Benchmark for Ce3Al2I2 (C2/m)

Volume
- calculated, r2SCAN+rVV10: 31.43 Å³/atom
- experiment: 31.06 Å³/atom (293 K, diffraction)